Calculated properties

- Ni<sub>3</sub>Fe, (111)-oriented film, ≈10 Å thick, Ni → Pd substitution at the outermost Ni sites: LDA (VWN) density of states within about 0.2 eV of the Fermi level 0.853 states/eV per atom, largest spin moment on one atom 2.957 μB
- monoclinic PdPt<sub>3</sub>Ge<sub>4</sub> (Pm): DFT (LDA) density of states within about 0.4 eV of the Fermi level 0.268 states/eV per atom, energy of mixing from PtGe and PdGe in the Pnma structure -8.661 meV/atom
- rhombohedral TiZr<sub>3</sub>S<sub>8</sub> (R-3m): DFT-PBEsol volume 21.7 Å³/atom
- hcp rhenium, (11-20)-oriented surface, film thickness 6.9 Å: DFT-PBE work function 4.64 eV; vs lab value: work function 5.08 eV (single crystal, (11-20) face, clean surface, field emission)
- trigonal GaAl<sub>3</sub>N<sub>3</sub>P (P3m1), neutral phosphorus-on-aluminum antisite defect (PAl) (next to 1 N), pure-element reservoirs, 32-atom supercell: PET-OMAD-S (machine-learned potential) defect formation energy 0.78 eV
- trigonal Ti<sub>3</sub>Ta<sub>3</sub>Al<sub>2</sub>C<sub>4</sub> (P3m1): DFT-r2SCAN energy of formation -0.81 eV/atom
- Ta<sub>3</sub>Se<sub>4</sub>S<sub>2</sub>, two-dimensional (2D) nanosheet: DFT-PBE calculated band gap 0.00 eV
- monoclinic W<sub>2</sub>SSe<sub>3</sub> (C2/m), two-dimensional (2D) nanosheet, 2-layer stack: HSE06@PBE ionization energy 5.43 eV
- BeZnO2 (P3m1), Sb substituting for Zn (site 1 of 3), 1 in 12: DFT-HSE06 calculated widest gap near the Fermi level 2.284 eV, calculated gap between filled and empty levels 0.000 eV
- cubic TaRu<sub>3</sub> (Pm-3m), neutral ruthenium-site vacancy (VRu), 32-atom supercell, Ta-rich conditions: DFT-r2SCAN defect formation energy 2.19 eV
- trigonal Pb<sub>2</sub>SnS<sub>2</sub>Se (P3m1): DFT-r2SCAN (remark: doubtful) mean electron mass 0.14 m_e
- AlBN2 (Cm), neutral O interstitial, 32-atom cell, from the pure elements: SevenNet-l3i5 (machine-learned potential) (remark: doubtful: it includes the strain energy of another functional's geometry) defect formation energy 0.59 eV
- VNbO4 (I-4m2), (100) surface, 5.8 Å film: DFT-r2SCAN largest spin moment on one atom 1.664 μB
- orthorhombic MnInAlO<sub>4</sub> (Imma), neutral native oxygen interstitial (O<sub>i</sub>), cell size N<sub>atoms</sub> = 28: DFT-PBE (remark: not the ground state) net spin moment of the cell 20 μB, largest spin moment on one atom 4.570 μB
- YSc3Si6N8O6 (Cm): MACE-MPA-0 (machine-learned potential) highest zone-centre vibration of the computed cell 1056 cm⁻¹
- trigonal lanthanum yttrium oxide (P3m1), (11-20)-oriented surface, film thickness 3.8 Å: DFT-PBE electron affinity 1.42 eV
- A-type lanthanum oxide: DFT-HSE06 calculated band gap 5.28 eV; vs lab value: band gap 5.4 eV (single crystal, optical absorption edge)
- tetragonal TaVC<sub>2</sub> (P4/mmm), (1 1 0)-oriented surface, film thickness 4.3 Å: DFT-r2SCAN density of states within about 0.2 eV of the Fermi level 0.461 states/eV per atom
- trigonal Al<sub>3</sub>PAs<sub>2</sub> (P3m1), (11-20)-oriented surface, film thickness 9.9 Å: HSE03 ionization energy 5.81 eV
- hexagonal CeNiAs (P6<sub>3</sub>/mmc), (11-20)-oriented surface, film thickness 4.0 Å: SevenNet-0 (machine-learned potential) surface energy 1.12 J/m2
- CuPt-ordered Ga<sub>2</sub>PAs, (11-20)-oriented surface, film thickness 8.0 Å: HSE06@PBE calculated smallest direct gap 2.178 eV; vs lab value: GaP0.5As0.5 (alloy, F-43m): smallest direct gap 2.04 eV (polycrystal, 1e+17 carriers per cm³, 300 K, electroreflectance)
- trigonal In<sub>2</sub>NP (P3m1), (11-20)-oriented surface, film thickness 7.8 Å: DFT-HSE06 calculated smallest direct gap 1.227 eV
- cubic Hf<sub>3</sub>TiO<sub>8</sub> (P-43m), neutral oxygen-site vacancy (VO) (3-fold site), pure-element reservoirs, 24-atom supercell: DFT-PBEsol defect formation energy 6.14 eV
- monoclinic Al<sub>4</sub>PAsSb<sub>2</sub> (Cm), (0 1 0)-oriented surface, film thickness 10.4 Å: DFT-HSE06 calculated smallest direct gap 1.472 eV